According to HSE06@PBE, a (100) slab of Ga2AlAs2Sb [I-4m2] (film thickness 4.2 Å) has a calculated band gap of 1.63 eV.
According to GGA-PBE, a (110) slab of B19 MoIr (film thickness 7.1 Å) has a near-Fermi-level density of states (DOS, window half-width ≈ 0.2 eV) of 1.096 states/eV per atom.
In the lab, bulk HfO2 (monoclinic, P21/c) shows a smallest direct gap of 5.61 eV (powder, 300 K, diffuse reflectance). At the GGA-PBEsol level, the (100) surface of HfO2 [Pca21] (10.5 Å film) (remark: doubtful: the cells may differ in a second way, such as a distortion that only some of them made, so their differences needn't come from the stated change) shows a calculated smallest valence-to-conduction band gap at the same k-point of 4.128 eV.
At the MACE-MPA-0 (machine-learned potential) level, the Mo_Ta defect in alpha-elemental tantalum (sublattice concentration 1/32) shows an energy of substitution of -0.35 eV.
According to PET-OMAD-S (machine-learned potential), a (100) slab of Hf5C2N3 [R-3m] (film thickness 11.1 Å) has a surface formation energy of 3.68 J/m^2.
At the GGA-PBEsol level, a (010) slab of Al4P3As [Cm] (film thickness 5.9 Å) shows an IP of 5.53 eV.
According to GGA-PBE, a (010) slab of Al3InP2Sb2 [Cm] (film thickness 10.6 Å) has a calculated smallest valence-to-conduction band gap at the same k-point of 1.023 eV.
At the PW91 level, LiSbSeS [Pm] shows a volume per atom of 23.5 A^3/atom.
According to GGA-PBE, a (110) slab of RuNiAl3 [I4mm] (film thickness 8.7 Å) has a near-Fermi-level density of states (DOS, window half-width ≈ 0.2 eV) of 0.459 states/eV per atom.
As measured, Cu2ZnSiSe4 (Pmn21) has a band gap of 2.35 eV (roughly, a direct gap, at room temperature, by electrolyte electroreflectance, on a single crystal). At the WC level, Bi substituting for Si in Cu2ZnSiSe4 [I-4] (1 in 4) shows a calculated widest DOS gap near the Fermi level EF of 0.275 eV and a calculated electronic gap between occupied and empty levels of 0.000 eV.
At the GGA-PBE level, a (110) slab of half-Heusler YAuSn (film thickness 7.0 Å) (remark: doubtful: it includes the strain energy of another functional's geometry) shows a surface formation energy of 1.21 J/m^2.
At the GGA-PBE level, inverse Heusler Mn2RuSi (remark: doubtful) shows a magnetization M of 0.50 Bohr magnetons per atom.
According to GGA-PBEsol, the neutral Se_S defect in Cd3SSe2 [P-3m1] (24-atom supercell, referenced to the pure elements) has a ΔEf of 0.16 eV.
At the GGA-PBEsol level, the neutral V_Ru defect in 4H-barium ruthenium trioxide [P6_3/mmc] (supercell of 40 atoms) shows an average outward displacement of the defect's nearest neighbors of 0.138 Å and a largest displacement of a host atom of 0.403 Å.
According to GGA-PBEsol, lanthanum orthoniobate [I4_1/a] has a length of lattice vector a of 5.368 Å and a c of 11.49 Å.
According to GGA-PBEsol, the (11-20) surface of MnCoSn [P63/mmc] (6.4 Å film) has a near-Fermi-level density of states (DOS, window half-width ≈ 0.2 eV) of 0.958 states/eV per atom, a spin polarisation of the electronic states near the Fermi level of -29.79 % and a largest single-site spin moment (m_max) of 3.240 Bohr magnetons.